Benchmark for RbGdW2O8 (C2/c)

Volume. Calculations give 13.4 Å³/atom with r2SCAN+U+rVV10, 14.35 Å³/atom with PBE+U, 13.61 Å³/atom with r2SCAN+U and 13.61 Å³/atom with DFT-r2SCAN. In the lab it is 13.53 Å³/atom (293 K, diffraction).